Simulation summary

PET-OMAD-S (machine-learned potential) predicts that rock-salt scandium monosulphide (ε$_{biax}$ = -0.75% in the (110) plane) has an average volume per atom of 16.9 A^3/atom. Experimentally, unstrained ScS (Fm-3m) has a volume of 17.23 Å³/atom (diffraction).

HSE06@PBE gives m-hafnium dioxide (-2% strain applied along the [010] axis) a computed band-gap energy of 5.91 eV. Measurements on unstrained HfO2 (monoclinic, P21/c) find a band gap of 6.0 eV (approximate).

DFT-LDA gives ordered In$_{0.25}$Ga$_{0.75}$Se$_{0.75}$S$_{0.25}$ (P3m1) an electron effective mass m* of 0.10 m₀.

DFT-LDA predicts that WSTe (R3m) has an electron effective mass m* of 0.43 m₀.

GFN1-xTB (tight binding) predicts that α-Ga2O3 (R-3c) (-1% biaxial strain in the (11-20) plane) has an E$_{strain}$ of 1.407 meV/atom and an average in-plane stress (tensile positive) of -2.239 GPa.

GGA-PBEsol predicts that SiIn (Fm-3m) (remark: without LO-TO splitting) has a maximum zone-center phonon frequency (no LO-TO splitting) of 215 cm⁻¹.

SevenNet-0 (machine-learned potential) gives ordered Sc$_{0.5}$In$_{0.5}$N (C2/m) a bulk modulus K of 172 GPa.

GGA-PBE predicts that InAl$_{2}$N$_{3}$ (indium aluminum nitride) (Cm) (ε$_{biax}$ = +0.8% in the (100) plane) has a unit cell dimension a of 12.00 Å, a unit cell dimension b of 3.280 Å, a length of lattice vector c of 7.807 Å, a mass density of 4.712 g/cm^3, a mean nearest-neighbour distance of 1.949 Å and a minimum distance from Al to its nearest neighbors of 1.862 Å.

GGA-PBE gives ordered Ta$_{0.5}$Nb$_{0.5}$Co$_{3}$ (P4/mmm) (under an applied pressure of 4 GPa) a density of states within about 0.2 eV of the Fermi energy of 0.967 states/eV per atom.

PET-OMAD-S (machine-learned potential) predicts that InGa$_{3}$Al$_{3}$N$_{7}$ (indium gallium aluminum nitride) (Cm) has a softest optical mode frequency at q = 0 (negative if unstable) of 97.68 cm⁻¹.

DFT-LDA gives nickel a density of states within about 0.2 eV of the Fermi energy of 1.631 states/eV per atom, a mean Fermi speed of 2.907 10⁵ m/s, a spin polarization near the Fermi level of -77.77 %, a G$_{VRH}$ of 117.5 GPa, a Young's modulus E in the Hill approximation of 306.2 GPa and an elastic constant C$_{11}$ of 356.1 GPa. As measured, Ni (Fm-3m) has a shear modulus of 80 GPa, a Young's modulus of 205 GPa (bulk) and a C11 of 251 GPa (fcc, single crystal).

PBE+D3(BJ) predicts that WSnS$_{4}$ (tungsten tin sulfide) (P$\bar{6}$m2) has a ΔH$_{f}$ of -0.48 eV/atom.

GFN1-xTB (tight binding) gives ordered Ge$_{0.5}$Si$_{0.5}$C (R3m) (ε$_{biax}$ = +1% in the (11$\bar{2}$0) plane) an E$_{strain}$ of 3.015 meV/atom and an average in-plane stress (tensile positive) of 4.031 GPa.

r²SCAN predicts that ordered Sn$_{0.625}$Ge$_{0.375}$O (Cm) has a computed band-gap energy of 1.01 eV.

GGA-PBE predicts that TiAl3-type NbGa$_{3}$ (remark: without LO-TO splitting) has a maximum zone-center phonon frequency (no LO-TO splitting) of 233 cm⁻¹.

GGA-PBE gives ordered Mn$_{3}$Sn$_{0.5}$Ge$_{0.5}$C (P4/mmm) (+3% strain applied along the [001] axis) a mean transverse normal strain of -0.466 %.

HSE06@PBE predicts that ordered NaTa$_{0.5}$Nb$_{0.5}$O$_{3}$ (R3) has a computed band-gap energy of 4.61 eV.

DFT-LDA gives ordered LiTa$_{0.5}$Nb$_{0.5}$O$_{3}$ (R3) an average volume per atom of 10.3 A^3/atom.

GGA-PBEsol predicts that an atomically thin sheet of Ge$_{3}$S$_{2}$Se$_{4}$ (in the Sn$_{3}$S$_{2}$Se$_{4}$ lattice) (remark: doubtful) has an EA of 6.13 eV.

RPBE predicts that MnFeNi6 (P4/mmm) (+2% biaxial strain in the (001) plane) has a density of states within about 0.2 eV of the Fermi energy of 0.683 states/eV per atom, a spin polarization near the Fermi level of -45.99 % and a largest local spin magnetic moment μ$_{spin}$ of 3.491 μ_B.

GGA-PBEsol gives KGaSiO$_{4}$ (P6$_{3}$) a softest optical mode frequency at q = 0 (negative if unstable) of -27.67 cm⁻¹, an average electronic part of the relative permittivity of 2.658, a direction-averaged n(0) of 1.630 and a double refraction (n$_{e}$ − n$_{o}$) of -0.016. Experimentally, KGaSiO4 (phase not stated) has a refractive index of 1.569 (at 589 nm, middle principal value).

SevenNet-l3i5 (machine-learned potential) predicts that ordered Cd$_{0.25}$Zn$_{0.75}$O (C2/m) has a G$_{VRH}$ of 41.12 GPa, a Young's modulus E in the Hill approximation of 112.3 GPa, a VRH Poisson's ratio of 0.366, an isotropic aggregate V$_{P}$ of 5.287 km/s, a speed of sound (shear waves, polycrystal) of 2.429 km/s and a Debye temperature from elastic wave velocities of 365.3 K.

RPBE predicts that TaVS5 (I4mm) has a density of states within about 0.2 eV of the Fermi energy of 0.563 states/eV per atom.

revPBE predicts that CoNi$_{2}$Si$_{6}$ (cobalt nickel silicide) (Cmcm) (remark: doubtful) has a density of states within about 0.4 eV of the Fermi energy of 0.146 states/eV per atom.